Hf2CoNiSi2 (R3m), uniaxially strained by +1% along [0001], zero transverse strain
functional: PBEsol
mean distance to the nearest neighbour: 2.483 Å
shortest distance from Ni to its first shell of neighbours: 2.488 Å
longest distance from Ni to its first shell of neighbours: 2.512 Å

TiSnS4 (P-3m1), (0001) in-plane biaxial strain of -1.6%
functional: LDA
lowest optical phonon at the zone centre (negative if imaginary): 34.77 cm⁻¹

BaPbTi2O6 (Amm2)
functional: PBE
calculated smallest direct gap: 2.662 eV

NiAs-type PtSb, (11-20) in-plane biaxial strain of +2%
functional: revTPSS
density of states within about 0.2 eV of the Fermi level: 0.504 states/eV per atom

WMo3Te8 (Pm)
functional: r2SCAN
remark: doubtful: it includes the strain energy of another functional's geometry
energy of formation: -0.21 eV per atom

TaNbFe4In2 (R-3m)
functional: revPBE
volume: 14.8 Å³ per atom

Li8HfO6 (R-3), uniaxially strained by +3% along [0001], zero transverse strain
functional: LDA
calculated smallest direct gap: 5.180 eV

1T-titanium disulphide (P-3m1), +2% (0001) biaxial strain, out-of-plane dimension fixed
functional: GFN1-xTB (tight binding)
remark: doubtful: it relaxed to a cell whose proportions differ from the given one's by over 8%
lowest optical phonon at the zone centre (negative if imaginary): 206.5 cm⁻¹

Mg4CuO5 (I4/mmm), (001) in-plane biaxial strain of +1%
functional: PBEsol
volume: 9.4 Å³ per atom

ordered W0.5Mo0.5O3 (Cmm2), +1.5% [001] uniaxial strain
functional: PBE
energy relative to the unstrained cell: 0.540 meV/atom
uniaxial stress, positive in tension: 0.955 GPa

BeBrCl (Ima2), -1% uniaxial strain along [001]
functional: PET-OMat-S+D3(BJ) (machine-learned potential)
volume: 24.2 Å³ per atom

Co2NiPAs2 (Cmc21)
functional: PBE
net moment: 0.00 μB per atom

CSi3 (P3m1)
functional: r²SCAN+rVV10
density of states within about 0.2 eV of the Fermi level: 0.150 states/eV per atom

K2Co6O7 (Pnnm)
functional: PBE+U
energy of formation: -1.33 eV per atom

MoS2, sheet, +4% biaxial strain in its plane
functional: PBEsol
lowest optical phonon at the zone centre (negative if imaginary): 272.3 cm⁻¹

HfNbB4 (P6/mmm)
functional: PET-OMAD-S (machine-learned potential)
bulk modulus: 241 GPa

MgGeN2 (P3m1), +3% uniaxial strain along [0001]
functional: LDA
energy relative to the unstrained cell: 8.797 meV/atom
uniaxial stress, positive in tension: 8.017 GPa

BaHfP2 (R-3m), at 1.5 gigapascals
functional: MACE-MPA-0 (machine-learned potential)
volume: 24.1 Å³ per atom

Ba3Au2 (R-3), at 1 gigapascals
functional: r2SCAN
density of states within about 0.4 eV of the Fermi level: 0.841 states/eV per atom

KRbAu2O4 (Amm2), (001) in-plane biaxial strain of -1%
functional: PBE+D3
remark: doubtful: it relaxed to a cell whose proportions differ from the given one's by over 8%
calculated band gap: 1.20 eV

CaAl2HfO6 (Pmma), Pmma order with 33% unlike pairs
functional: PBEsol
volume: 9.7 Å³ per atom

BaV2P4O14 (P-1)
functional: PBE+U
net moment: 0.19 μB per atom

MgZrCl3 (Cmcm)
functional: PBEsol
remark: doubtful: a missing or small moment may come from starting with too little spin, or none
density of states within about 0.2 eV of the Fermi level: 0.906 states/eV per atom

IrCo (R-3m), (11-20) in-plane biaxial strain of -0.8%
functional: PBEsol
density of states within about 0.4 eV of the Fermi level: 1.278 states/eV per atom
largest spin moment on one atom: 1.413 μB
energy relative to the unstrained cell: 3.224 meV/atom
mean in-plane stress, positive in tension: -5.209 GPa

Ti3Co3GeSi2 (P-6)
functional: LDA
energy of formation: -0.85 eV per atom

ordered Cd0.25Zn0.75S (P3m1), +2% (0001) biaxial strain, out-of-plane dimension fixed
functional: PW91
mean electron mass: 0.15 electron masses

KCoO2 (I-4)
functional: PET-OMat-S (machine-learned potential)
volume: 15.6 Å³ per atom
expt.: KCoO2 (P4/nmm): volume = 14.36 Å³/atom (diffraction)

GaAlN2 (P3m1), P3m1 order with 33% unlike pairs
functional: PBE
energy relative to the P3m1 order with 17% unlike pairs: 1.064 meV/atom

InGa2P3 (P3m1), +1.5% (0001) biaxial strain, out-of-plane dimension fixed
functional: PBEsol
mean distance to the nearest neighbour: 2.397 Å
shortest distance from Ga to its first shell of neighbours: 2.357 Å
longest distance from Ga to its first shell of neighbours: 2.427 Å

ZrTaW2N4 (P2/m), at 2.5 gigapascals
functional: PBE
density of states within about 0.2 eV of the Fermi level: 0.511 states/eV per atom

ordered Mg0.75Zn0.25O (P3m1), (11-20) in-plane biaxial strain of +1.5%
functional: mBJ
calculated band gap: 3.86 eV

Y3Sc2Ga3N8 (Cm), using the Y3Sc2In3N8 cell parameters
functional: HSEsol
calculated smallest direct gap: 2.286 eV